Simulation summary

Within HSE06, Ir3 Zn1 (I4/mmm, #139) (remark: without LO-TO splitting) is found to have a highest zone-center phonon frequency of 229 cm⁻¹. P1 Sc1 Y2 (R-3m, #166) was studied in TPSS, where its formation energy equals -0.68 eV per atom. rock-salt NbC (Fm-3m, #225) was studied in BLYP, where its density of states within about 0.2 eV of the Fermi level equals 0.397 states/eV per atom and its mean Fermi velocity equals 7.561 10⁵ m/s. Within r2SCAN, Ba1 Mg1 P2 Sr1 (Cm, #8) is found to have a density of 3.579 g/cm³, a mean distance to the nearest neighbour of 2.811 Å, a lattice constant a of 16.69 Å, a lattice constant b of 4.410 Å, a lattice constant c of 7.847 Å and a β of the conventional cell of 90.49 °. HfNF (R-3m) was studied in BLYP, where its hole mass (harmonic mean over directions) equals 1.439 m_e. ordered Cs1.5Rb0.5AuBi (Pm, #6) was studied in EV93, where its hole mass (harmonic mean over directions) equals 1.447 m_e. Within r2SCAN, Hf1 P2 Sc1 (P4/mmm, #123) is found to have a resistivity from phonons at 300 K (in the basal plane) of 18.21 μΩ cm, a resistivity from phonons at 300 K (along c) of 14.46 μΩ cm, an electron-phonon coupling constant λ of 0.373 and an electrons' mean free path at 300 K of 8.434 nm. Ti5TaAl2C4 (P3m1) was studied in HSE06, where its density of states within about 0.4 eV of the Fermi level equals 0.247 states/eV per atom. Within HSE06, Bi1 Hf2 N1 (P63/mmc, #194) is found to have a density of states within about 0.2 eV of the Fermi level of 0.332 states/eV per atom, a shear modulus (Hill average) of 61.00 GPa, a Young's modulus (Hill average) of 161.5 GPa, an elastic constant C11 of 211.1 GPa, an elastic constant C12 of 139.3 GPa and an elastic constant C13 of 103.5 GPa. Within rSCAN, L12 HfPt3 (Pm-3m, #221) is found to have a density of states within about 0.4 eV of the Fermi level of 0.102 states/eV per atom. Mo2GaC (P-6m2) was studied in LDA (remark: doubtful: it includes the strain energy of another functional's geometry), where its energy relative to the R3m structure equals 63.08 meV/atom. ordered VTe0.5Se1.5 (P-3m1, #164) was studied in HSEsol, where its density of states within about 0.4 eV of the Fermi level equals 0.227 states/eV per atom, its spin polarisation near the Fermi level equals 42.98 % and its largest spin moment on one atom equals 1.533 μB. C5 Ti3 W2 (P-6m2, #187) was studied in WC, where its density of states within about 0.2 eV of the Fermi level equals 0.652 states/eV per atom, its spin polarisation near the Fermi level equals 6.76 % and its largest spin moment on one atom equals 0.294 μB. Within LDA (VWN), WMo2Se2Te4 (P3m1) is found to have a calculated band gap of 0.58 eV. C1 S1 Sc2 (P63/mmc, #194) was studied in PBEsol, where its formation energy equals -1.41 eV per atom. ordered Sc0.5Al0.5N (Pmm2, #25) was studied in TASK, where its calculated band gap equals 1.69 eV. As1 B1 Ga1 N1 (Amm2, #38) was studied in r²SCAN+rVV10, where its volume equals 16.3 Å³ per atom. Within HISS, rhombohedral S (R-3, #148) (under 1 GPa) is found to have a calculated band gap of 3.70 eV. Experimentally, S (orthorhombic, Fddd) at ambient pressure has a band gap of 2.6 eV. Nb1 Rb1 Se4 Tl2 (I-42m, #121) (under 3 GPa) was studied in PBEsol (remark: without LO-TO splitting), where its highest zone-center phonon frequency equals 318 cm⁻¹. Within r2SCAN, Au3 Sn4 (C2/m, #12) is found to have a formation energy of -0.10 eV per atom. Pd1 Y1 Zn1 (Cmcm, #63) was studied in BEEF-vdW, where its density of states within about 0.2 eV of the Fermi level equals 0.598 states/eV per atom. Within HSE06, Al1 Sb1 (P63/mmc, #194) (ε_biax = +2% in the (0001) plane, all other strains zero) is found to have a calculated band gap of 0.00 eV. In experiments on unstrained Al1 Sb1 (F-43m), the band gap is 1.6 eV. Al2 As1 Ni3 (R-3m, #166) was studied in mBEEF (remark: doubtful: the average over energy may be far from the value at the Fermi level itself, and can even change the other way), where its density of states within about 0.2 eV of the Fermi level equals 0.426 states/eV per atom. Within r²SCAN+D3(BJ)-ATM, Br1 Cl1 O2 Sr2 Zn1 (I4mm, #107) is found to have a lowest optical phonon at the zone centre (negative if imaginary) of 84.68 cm⁻¹, a mean electronic relative permittivity of 3.646, a long-wavelength refractive index (mean over directions) of 1.909 and a birefringence (extraordinary less ordinary index) of 0.001. Within MS-B86bl, Ag1 Y3 (P4/mmm, #123) is found to have a calculated band gap of 0.00 eV. Mn2N (P63/mmc) (+3.6% biaxial strain in the (0001) plane, other dimensions held) was studied in HSE12s, where its lowest optical phonon at the zone centre (negative if imaginary) equals 115.3 cm⁻¹. Within PET-OMAD-S (machine-learned potential), Au2 Ge2 Mg1 Sr1 (P-3m1, #164) is found to have a bulk modulus of 71 GPa. InGaAl2N4 (I-42m) was studied in r2SCAN, where its lattice constant a equals 4.565 Å, its lattice constant c equals 9.066 Å, its density equals 5.177 g/cm³, its mean distance to the nearest neighbour equals 1.943 Å, its shortest distance from Al to its first shell of neighbours equals 1.909 Å and its longest distance from Al to its first shell of neighbours equals 1.909 Å. Co1 Rh3 Si8 (Pm-3m, #221) was studied in r2SCAN, where its density equals 5.715 g/cm³, its mean distance to the nearest neighbour equals 2.330 Å, its lattice constant a equals 5.562 Å, its mean distance from Co to its 8 nearest neighbours equals 2.290 Å and its mean distance from Rh to its 8 nearest neighbours equals 2.451 Å. Zr2HgN (Cmcm) was studied in vdW-DF3-opt1, where its density of states within about 0.2 eV of the Fermi level equals 0.529 states/eV per atom. Within PBEsol+DMFT, Mo2PtCu (Pmm2) is found to have a largest lasting moment of a d shell in the paramagnet of 0.091 μB, a largest instantaneous moment of a d shell of 1.760 μB and a mass enhancement of the quasiparticles of 1.098. InSbO3 (Pna21) was studied in CAM-B3LYP, where its calculated band gap equals 6.13 eV.